Computed values

When NaCl-type MnTe is calculated with r2SCAN+rVV10, the cell volume per atom is 24.4 Å3/atom. Experiment gives MnTe (Fm-3m) a volume of 26.73 Å³/atom (diffraction).

We ran DFT (r2SCAN) on TmNi6Si4 (thulium nickel silicide) (P-6m2) and found that its cell volume per atom is 12.3 Å3/atom.

When inverse spinel MgIn2O4 (Imma) is calculated with DFT (r2SCAN), the cell volume per atom is 12.5 Å3/atom.

When Nd6Zn5 (Immm) is calculated with DFT (r2SCAN), the cell volume per atom is 26.4 Å3/atom.

When Hg5O2F5 (P-1) is calculated with r2SCAN+rVV10, the cell volume per atom is 15.6 Å3/atom.

When La4Ga3Ge (lanthanum gallium germanide) (Pmm2) is calculated with DFT (r2SCAN), the cell volume per atom is 27.9 Å3/atom.

When RbCrV2O7 (P21/c) is calculated with r2SCAN+U, the cell volume per atom is 15.4 Å3/atom.

When the Cs-Pd-Bi compound CsPdBi (P2_1/m) is calculated with r2SCAN+rVV10, the cell volume per atom is 34.7 Å3/atom.

We ran r2SCAN+rVV10 on YSb3Se6 (P2_1/m) (spin-restricted) and found that its cell volume per atom is 28.6 Å3/atom.

When CdSnGeAsP (P1) is calculated with DFT (r2SCAN), the cell volume per atom is 26.1 Å3/atom.

We ran DFT (r2SCAN) on CaGeO3 (Pbca) and found that its cell volume per atom is 13.7 Å3/atom. Measurements on CaGeO3 (Pnma) find a volume of 10.32 Å³/atom (diffraction).

We ran r2SCAN+rVV10 on BaPdS2 (barium palladium sulfide) (Cmcm) and found that its cell volume per atom is 25.3 Å3/atom.

We ran r2SCAN+rVV10 on lanarkite-type Pb2MoO5 and found that its cell volume per atom is 16.9 Å3/atom. Measurements on Pb2MoO5 (C2/m) find a volume of 17.19 Å³/atom (293 K, diffraction).

We ran DFT-PBEsol on Ti4MoTe4 (titanium molybdenum telluride) (I4/m) and found that its cell volume per atom is 20.5 Å3/atom.

When PdTe2 (palladium telluride) (P-3m1) is calculated with vdW-DF3-opt2, the cell volume per atom is 24.6 Å3/atom. In the lab, PdTe2 (P-3m1) shows a volume of 23.90 Å³/atom (113 K, diffraction).

When Y9In3N2 (yttrium indium nitride) (P-3m1) is calculated with DFT (r2SCAN), the cell volume per atom is 24.3 Å3/atom.

When K2CdGeS4 (I-42m) is calculated with r2SCAN+rVV10, the cell volume per atom is 23.9 Å3/atom.

When Ag2PbGeS4 (Ama2) is calculated with DFT (r2SCAN), the cell volume per atom is 22.8 Å3/atom.

We ran r2SCAN+rVV10 on KNbSe2 (potassium niobium selenide) (P6_3/mmc) and found that its cell volume per atom is 22.6 Å3/atom. Measurements on it find a volume of 22.34 Å³/atom (diffraction).

We ran DFT (r2SCAN) on InB3O6 (Ibam) and found that its cell volume per atom is 9.2 Å3/atom.

When GdIr3B2 (gadolinium iridium boride) (P6/mmm) is calculated with DFT (r2SCAN), the cell volume per atom is 13.4 Å3/atom.

When MgHg4Te5 (I-4m2) is calculated with hybrid DFT (HSE06), the cell volume per atom is 35.0 Å3/atom.

When Hg2BeTe3 (mercury beryllium telluride) (Cc) is calculated with r2SCAN+rVV10, the cell volume per atom is 29.9 Å3/atom.

We ran HSEsol on SrPbTi2O6 (strontium lead titanium oxide) (Amm2) and found that its cell volume per atom is 11.9 Å3/atom.

We ran DFT (r2SCAN) on the Fe-Ni compound Fe2Ni3 (I4/mmm) and found that its cell volume per atom is 11.0 Å3/atom.

When the Ba-Cu-Sn compound Ba2CuSn3 (Fmmm) is calculated with DFT (r2SCAN), the cell volume per atom is 32.8 Å3/atom.

We ran r2SCAN+rVV10 on LaGaTe2 (lanthanum gallium telluride) (Pmc2_1) and found that its cell volume per atom is 31.1 Å3/atom.

We ran r2SCAN+rVV10 on Pr2TiO5 (Pnma) and found that its cell volume per atom is 15.1 Å3/atom.

When Er2ZnGe3 (erbium zinc germanide) (Pnma) is calculated with DFT (r2SCAN), the cell volume per atom is 20.3 Å3/atom.

We ran r2SCAN+rVV10 on Sr3ScRhO6 (strontium scandium rhodium oxide) (R-3c) and found that its cell volume per atom is 13.4 Å3/atom.

When Cu2BeSiTe4 (I-42m) is calculated with HSEsol, the cell volume per atom is 24.5 Å3/atom.

When the Hf-Ti-Al compound HfTiAl (P-3m1) is calculated with DFT (r2SCAN), the cell volume per atom is 18.4 Å3/atom.